compound	space group	system	functional	remark	cell volume per atom [Å^3/atom]	observed
orthorhombic TaGe2	Fddd	-	PET-OMAD-S (machine-learned potential)	-	16	TaGe2 (P6222): volume = 15.79 Å³/atom (diffraction)
monoclinic CaSn2O5	C2/c	-	SevenNet-l3i5 (machine-learned potential)	-	15	-
trigonal VMo3N4	P-3m1	-	r²SCAN	-	10	-
trigonal Ge3S4Se2	P3m1	-	r2SCAN+rVV10	-	21	-
trigonal BaSrS2O8	P-3m1	-	GGA-PBEsol	-	17	-
Sc3SbSe2	Immm	at 0.5 GPa	GGA-PBEsol	-	21	-
tetragonal BaScGa	P4/nmm	-	revTPSS	-	30	-
monoclinic C2H6Zn	P21/c	0.5 GPa	rVV10	-	9	-
monoclinic Rb2ThCl4IBr	Cm	-	GGA-PBEsol	-	35	-
orthorhombic LiHSe	Ama2	-	GGA-PBEsol	-	18	-
chi-WCo3	-	biaxially strained by -3% in the (0001) plane	HSEsol	doubtful	11	unstrained WCo3 (P63/mmc): volume = 11.69 Å³/atom (diffraction)
rhombohedral BaSb2Al2O7	R32	ε_[11-20] = +1.2%, uniaxial	r²SCAN	-	17	-
trigonal CaMg2Sb2	P-3m1	biaxially strained by +1% in the (0001) plane	LDA	-	27	unstrained CaMg2Sb2 (P-3m1): volume = 28.51 Å³/atom (diffraction)
tetragonal CsKCd2Cl4Br2	I4/mmm	-	PET-OMat-S (machine-learned potential)	-	31	-
Lu2PbI2	R-3m	-1.5% biaxial strain in the (0001) plane	optB88-vdW	-	34	-
tetragonal CaCuSi3	I4mm	-	PET-MAD-S 1.6 (machine-learned potential)	-	17	-
tetragonal Sr4MgAg	P4/mmm	-	r²SCAN	-	40	-
monoclinic CaY4Se7	Cm	-	PET-OMat-S (machine-learned potential)	-	27	-
Na2YScSe4	P2/m	-	MACE-MPA-0 (machine-learned potential)	-	25	-
cubic Co4Si3Ge5	P-43m	-	PET-OMAD-S (machine-learned potential)	-	14	-
hexagonal LaFBr2	P63/mmc	ε_[11-20] = -0.75%, uniaxial	r2SCAN+D3(BJ)	-	27	-
Hg2SnPbP4	I-4	-	PET-OMat-S (machine-learned potential)	-	27	-
monoclinic Pd4CuAuSn4	C2/m	-	HSE12s	-	19	-
rhombohedral Cd5SSeTe3	R3m	ε_[0001] = +1.6%, uniaxial	r²SCAN	-	32	-